compound; symmetry; case; method; cell volume per atom [Å³/atom]; experiment
Cu3PSe4 (copper selenophosphate); Pmn21, #31; +0.5% (100) biaxial strain; DFT (PBEsol); 20.1; unstrained Cu3PSe4 (Pmn21): volume = 20.39 Å³/atom (diffraction)